crystal  space group  case  theory  remark  result  experimental value
Ir2Ni6GeSi7  Pm  -  SevenNet-l3i5 (machine-learned potential)  -  bulk modulus 179 GPa  -
Ag9InSnBi  P3m1  -  PET-MAD-S 1.6 (machine-learned potential)  -  shear modulus (Hill average) 16.48 GPa; Young's modulus (Hill average) 45.92 GPa; elastic constant C11 94.91 GPa; elastic constant C12 60.53 GPa; elastic constant C13 57.90 GPa; elastic constant C33 100.9 GPa  -
cubic Laves phase NaPt2  -  -  GGA-PBE  -  bulk modulus 124 GPa  -
YGa3N4  Pmmm  -  RPBE  -  calculated band gap 0.00 eV  -
Al6Se5S  Cm  -  r2SCAN+D4  doubtful: it includes the strain energy of another functional's geometry  energy of formation -0.86 eV/atom  -
Mg2GeO4  P-3m1  -1% biaxial strain in the (0001) plane  rigid-ion Morse (force field)  -  volume 11.2 Å³/atom  unstrained Mg2GeO4 (Fd-3m): volume 10.01 Å³/atom (diffraction)
PbFCl-type YOCl  -  -  GGA-PBE  -  mean electron mass 0.53 m_e  -
V3Si  P63/mmc  -  LDA  -  net moment 0.00 μB/atom  -
zincblende InAs  -  -2% biaxial strain in the (001) plane  revPBE+D3(BJ)  -  energy relative to the unstrained cell 5.081 meV/atom; mean in-plane stress, positive in tension -1.486 GPa  -
HfSnSi2O8  I-4m2  -  SevenNet-l3i5 (machine-learned potential)  without LO-TO splitting  top optical phonon 968 cm-1  -
Sn3S4Se2  P-3m1  -  PBE+D3(BJ)  -  hole mass (harmonic mean over directions) 0.585 m_e  -
Ga2TeS  P4/mmm  at 1 GPa  WC  -  density of states within about 0.2 eV of the Fermi level 0.321 states/eV per atom; mean Fermi velocity 9.383 10⁵ m/s  -
alpha-NaAlO2  -  +1% uniaxial strain along [1-100]  GGA-PBEsol  -  volume 9.5 Å³/atom  -
BaTiO3  P4mm  on the lattice of PbTiO3  revPBE+U  without LO-TO splitting  top optical phonon 690 cm-1  unstrained BaTiO3 (tetragonal perovskite, P4mm): highest zone-centre phonon 520 cm⁻¹ (powder, 300 K, Raman spectroscopy)
AlNbCSi  R3m  -  SevenNet-l3i5 (machine-learned potential)  doubtful: it relaxed to a cell whose proportions differ from the given one's by over 8%  shear modulus (Hill average) 52.87 GPa; Young's modulus (Hill average) 144.1 GPa; elastic constant C11 243.6 GPa; elastic constant C12 124.4 GPa; elastic constant C13 134.6 GPa; elastic constant C33 321.6 GPa  -
Ge4TeSe3  R3m  -  GGA-PBE  -  volume 25.1 Å³/atom  -
IrAg  R-3m  -  GGA-PBE  -  net moment 0.21 μB/atom  -
Li2NiW2O8  P-1  -  MACE-MPA-0 (machine-learned potential)  -  volume 11.0 Å³/atom  volume 10.34 Å³/atom (diffraction)
Au3In4Sn2  P-3m1  P-3m1 order with 67% unlike pairs  r²SCAN  -  volume 24.2 Å³/atom  -
YScAuGa  P-43m  -0.8% biaxial strain in the (001) plane  PET-OMAD-S (machine-learned potential)  -  volume 20.3 Å³/atom  -
Nb3MoN4  Pm-3m  -  GGA-PBEsol  doubtful: it includes the strain energy of another functional's geometry  energy of formation -1.00 eV/atom  -
HfZrS2Se2  P-3m1  +3% uniaxial strain along [1-100]  r2SCAN+rVV10  -  energy relative to the unstrained cell 8.135 meV/atom; uniaxial stress, positive in tension 3.650 GPa  -
CdHgSeTe  P3m1  -2% biaxial strain in the (0001) plane  Stillinger-Weber (force field)  -  volume 30.1 Å³/atom  -
TaSiC2  P3m1  +0.75% shear strain between [11-20] and [1-100]  GGA-PBEsol  -  density of states within about 0.2 eV of the Fermi level 0.483 states/eV per atom; mean Fermi velocity 3.348 10⁵ m/s; energy relative to the unstrained cell 0.286 meV/atom; shear stress 0.978 GPa  -
W  Im-3m  -  LDA  -  bulk modulus 337 GPa  bulk modulus 324 GPa
RuNiSi4  R-3m  -  GGA-PBEsol  -  energy of formation -0.41 eV/atom  -
PbFCl-type ZrOS  -  -3.6% biaxial strain in the (110) plane  r²SCAN  -  hole mass (harmonic mean over directions) 0.509 m_e; energy relative to the unstrained cell 42.54 meV/atom; mean in-plane stress, positive in tension -14.52 GPa  -
Ga2NAs  P3m1  +1.2% biaxial strain in the (0001) plane  r²SCAN  -  strain normal to the (0001) plane -0.608 %  -
Li2O  Pn-3m  -  HSE03  -  calculated band gap 4.12 eV  Li2O (Fm-3m): band gap 8.0 eV (single crystal)
Tb3Fe2Si7  Cmmm  -  GGA-PBE  -  volume 16.9 Å³/atom  -
Mn2NF  R-3m  -  r²SCAN  not the ground state  net moment 2.37 μB/atom  -
Na3TaSb2O9  P-3m1  -  MACE-MPA-0+D3(BJ) (machine-learned potential)  -  volume 12.3 Å³/atom  -